HSE gives rhombohedral VNi2Si3 (space group #160) a calculated VBM–CBM gap of 0.00 eV.
SevenNet-l3i5 (machine-learned potential) predicts that Mg3Y2CuAu (space group P1) has a ΔH_f of -0.33 eV/atom.
SOGGA predicts that orthorhombic V6Cr5Al (space group #71) (remark: doubtful: it includes the strain energy of another functional's geometry) has a ΔH_f of -0.09 eV/atom.
TM predicts that RhPd (space group I41/amd) (+1% uniaxial strain along [001]) has a density of states within about 0.2 eV of the Fermi energy of 1.710 states/eV per atom, an average Fermi velocity of 2.999 10⁵ m/s, a strain-induced change in total energy of 0.697 meV/atom and a uniaxial stress (tension positive) of 2.040 GPa.
HISS predicts that Y2Se3 (space group P-3m1) (+1.5% shear strain between [1-100] and [0001]) has a photon energy at which the absorption coefficient reaches 10 μm⁻¹ of 3.045 eV, a reflectance at 589 nm of 25.61 %, a n at 589 nm of 3.049, an extinction coefficient k at 589 nm of 0.000, a n at 193 nm of 2.229 and an extinction coefficient k at 193 nm of 2.122.
SOGGA11 predicts that tetragonal BaZnPb2 (space group #139) has a density of states within about 0.2 eV of the Fermi energy of 0.491 states/eV per atom.
GGA-PBEsol gives NaCl-type YSb a Poisson's ratio (Voigt–Reuss–Hill average) of 0.258, a longitudinal sound velocity v_l (polycrystalline) of 4.352 km/s, a polycrystalline shear wave velocity of 2.484 km/s and a Θ_D (elastic) of 268.7 K.
rVV10 gives monoclinic C7H3F2As (space group #11) a calculated VBM–CBM gap of 1.99 eV.
revTPSS predicts that In4Cd3 (space group R-3m) has a density of states within about 0.2 eV of the Fermi energy of 0.448 states/eV per atom.
HSE gives Ag2CdSiS2Se2 (space group C2) (+1.6% biaxial strain in the (001) plane) a longest Cd–neighbour distance in the first coordination sphere of 2.680 Å.
HSE06+D3 predicts that monoclinic LuGaCl6 (space group #5) (on the lattice of InGaCl6) has a calculated direct gap E_g,dir of 5.206 eV and a median energy of optical transitions of 10.59 eV.
As measured, unstrained NbCrN (P4/nmm) has a = 3.029, c = 7.36 Å (powder X-ray diffraction). r²SCAN predicts that NbCrN (space group P4/nmm) (+0.5% uniaxial strain along [110]) has a unit-cell edge length a of 3.013 Å, a cell length c of 7.350 Å, a theoretical density of 7.912 g/cm^3, a nearest-neighbor distance averaged over all atoms of 2.077 Å, a shortest Nb nearest-neighbour distance of 2.145 Å and a longest Nb–neighbour distance in the first coordination sphere of 2.323 Å.